Calculations on Ga₄C (space group P4̄3m) with MS2 yield a calculated VBM–CBM gap of 0.00 eV.
Calculations on Ti₄PdPt₃Si₄ (space group P4̄3m) with LDA yield a calculated VBM–CBM gap of 0.87 eV.
With GW (G₀W₀@LDA), we obtain for Ga₂CS (space group P3m1) ((0001) biaxial strain, ε = +3%) a calculated VBM–CBM gap of 1.44 eV.
In the lab, unstrained Si3N4 (amorphous) shows a band gap of 5.0 eV (stoichiometric). Calculations on beta-Si3N4 (space group P63/m) (-1.5% biaxial strain in the (0001) plane) with PBEsol yield a calculated VBM–CBM gap of 3.85 eV.
Calculations on HfTi2VSi4 (space group Pmm2) (at 4 GPa) with TPSS yield a calculated VBM–CBM gap of 0.00 eV.
With HSE06, we obtain for BaPbAl₄Te₈ (space group P422) ((001) biaxial strain, ε = +3%) a calculated VBM–CBM gap of 2.08 eV.
Calculations on cubic PbTiO₃ (starting from the Pm-3m structure) with PBE yield a calculated VBM–CBM gap of 1.66 eV.
Calculations on ZrTi₂N₃ (space group I4/mmm) with PBE yield a calculated VBM–CBM gap of 0.00 eV.
With GW (G₀W₀@PBE), we obtain for HfSSe (space group P3m1) (uniaxial strain ∥ [112̄0]: +1%) a calculated VBM–CBM gap of 1.32 eV.
As measured, unstrained K2SiF6 (Fm-3m) has an optical gap of 9.6 eV (powder, 7.3 K, exciton peak in synchrotron VUV luminescence excitation spectrum). With LDA, we obtain for K2SiF6 (space group Fm-3m) (+1% biaxial strain in the (111) plane) a calculated VBM–CBM gap of 7.74 eV.
Experimentally, TiO2 (TiO2(B)) has a band gap of 3.0 eV (n-type). Calculations on TiO₂ (space group Pnma) ((010) biaxial strain, ε = +2%) with PBE yield a calculated VBM–CBM gap of 2.91 eV.
With HSEsol, we obtain for InSbSTe2 (space group R3m) (on the lattice of BiSbSTe2) a calculated VBM–CBM gap of 0.00 eV.
With HSE06, we obtain for HfPtS₄ (space group P2/m) a calculated VBM–CBM gap of 1.38 eV.
Calculations on Si₃Ge₃N₈ (space group Cc) with HSE06+D3(BJ) yield a calculated VBM–CBM gap of 5.06 eV.
Calculations on Ti₂CrCN₂ (space group P3m1) (using the Ti₂HfCN₂ cell parameters) with PBE yield a calculated VBM–CBM gap of 0.00 eV.
Calculations on Co₄HfZrV₄ (space group Cmmm) with PBEsol yield a calculated VBM–CBM gap of 0.00 eV.